DFT results

formula & space group & system & functional & remark & result & measured \\
\hline
Be2C & Fm-3m & +3% biaxial strain in the (001) plane & PBE & - & calculated band gap E$_{g}$ 0.7 eV & - \\
monoclinic silica & Cc & at 3 gigapascals & PBE & - & calculated direct band gap 6.376 eV & SiO2 (P42/mnm) at ambient pressure: optical gap = 8.75 eV (single crystal, 290 K, optical absorption threshold) \\
AlB2-type vanadium diboride & - & at 15 gigapascals & PBEsol & - & bulk elastic modulus 357 GPa & VB2 (P6/mmm): bulk modulus = 262 GPa (high-pressure X-ray diffraction) \\
RbNa3Br4 & Pm-3m & - & PET-OMAD-S (machine-learned potential) & - & VRH shear modulus G 9.80 GPa; isotropic Young's modulus in the Voigt–Reuss–Hill (VRH) scheme 25.09 GPa; highest Γ-point phonon frequency of the simulation cell 162.8 cm⁻¹; ΔH$_{mix}$ relative to NaBr (Fm$\bar{3}$m) and RbBr (Fm$\bar{3}$m) 67.91 meV per atom; Voigt-Reuss-Hill Poisson ratio ν$_{VRH}$ 0.281; speed of sound (longitudinal, polycrystalline) 3.175 km s⁻¹ & - \\
antifluorite lithium sulfide & - & - & PBE & - & mean atomic volume 15 Å³ per atom & volume = 15.62 Å³/atom (diffraction) \\
γ-titanium aluminide & P4/mmm & -2.4% axial strain along [110] at fixed cross-section & PBEsol & - & intrinsic resistivity at 300 K 19 μΩ-cm & unstrained TiAl (phase not stated): resistivity = 48.5 μΩ cm (fused sample) \\
cubic ZrPtGe & F$\bar{4}$3m & - & PW91 & - & mean atomic volume 20 Å³ per atom & ZrPtGe (Pnma): volume = 16.91 Å³/atom (295 K, diffraction) \\
cubic ordered Ta$_{0.5}$Nb$_{0.5}$Si & Fm$\bar{3}$m & - & PET-OMat-S (machine-learned potential) & without LO-TO splitting & highest optical phonon frequency at Γ 255 cm⁻¹ & - \\
sodium chloride & - & - & PBEsol & - & conduction-band effective mass 0.39 m_0 & - \\
B19 MoPt & - & - & PW91 & - & formation energy per atom -0.3 eV/atom & - \\
rhombohedral lithium hexafluorophosphate & R$\bar{3}$ & - & PET-OMAD-S (machine-learned potential) & - & mean atomic volume 11 Å³ per atom & - \\
AlB3N4 & P-4m2 & - & PBEsol & - & VRH shear modulus G 249.8 GPa; isotropic Young's modulus in the Voigt–Reuss–Hill (VRH) scheme 595.0 GPa; C$_{11}$ 732.7 GPa; C$_{12}$ 38.05 GPa; C$_{13}$ 173.8 GPa & - \\
AuCu3-type ScIn$_{3}$ & Pm$\bar{3}$m & - & PBE & - & mean atomic volume 23 Å³ per atom & volume = 22.18 Å³/atom (diffraction) \\
face-centered cubic titanium & - & at 4 gigapascals & GFN1-xTB (tight binding) & - & mean atomic volume 18 Å³ per atom & Ti (P63/mmc) at ambient pressure: volume = 17.66 Å³/atom (diffraction) \\
cubic lutetium dihydride & - & - & PET-MAD-S 1.6 (machine-learned potential) & without LO-TO splitting & highest optical phonon frequency at Γ 1245 cm⁻¹ & highest zone-centre phonon = 1200 cm⁻¹ (powder, Raman spectroscopy) \\
cubic rhenium & Fm$\bar{3}$m & - & PBEsol & - & mean atomic volume 15 Å³ per atom & Re (P63/mmc): volume = 14.71 Å³/atom (diffraction) \\
alpha-Ta2C & P-3m1 & - & r²SCAN & - & N(E) within ~0.2 eV of E$_{F}$ 0.225 states/eV per atom; avg. Fermi velocity v$_{F}$ 4.786 10⁵ m/s; unscreened plasma energy averaged over polarisation directions 3.885 eV; ħω_p,ab 3.727 eV; bare c-axis plasma frequency ω$_{p}$,c 4.184 eV; product of resistivity and electron mean free path, averaged over directions 21.58 10⁻¹⁶ Ω m² & - \\
trigonal ordered Sc$_{0.25}$Al$_{0.75}$N & P3m1 & - & PBEsol & without LO-TO splitting & highest optical phonon frequency at Γ 795 cm⁻¹ & - \\
rock-salt HfC & Fm-3m & -1% biaxial strain in the (001) plane & PBEsol+SOC & - & N(E) within ~0.2 eV of E$_{F}$ 0.131 states/eV per atom; strain energy 4.899 meV per atom; mean in-plane stress σ$_{∥}$ (positive = tensile) -6.542 GPa & - \\
BaSrMo2O8 & I-4 & - & PET-OMAD-S (machine-learned potential) & - & bulk elastic modulus 64 GPa & - \\
trigonal AgNi & P$\bar{3}$m1 & - & PBEsol & - & N(E) within ~0.2 eV of E$_{F}$ 1.109 states/eV per atom; avg. Fermi velocity v$_{F}$ 2.597 10⁵ m/s; spin polarization P close to the Fermi level -66.61 %; largest local magnetic moment (spin contribution) 0.573 μ_B & - \\
hexagonal zinc selenide & P6$_{3}$/mmc & - & PW91 & - & energy relative to zinc blende 323.2 meV per atom & - \\
NbRh3 & Pm-3m & - & WC & - & N(E) within ~0.2 eV of E$_{F}$ 0.549 states/eV per atom; avg. Fermi velocity v$_{F}$ 5.337 10⁵ m/s & - \\
AgAuSn & I4/mmm & - & PBE & - & lowest zone-center optical phonon frequency (negative if imaginary) 35.76 cm⁻¹ & - \\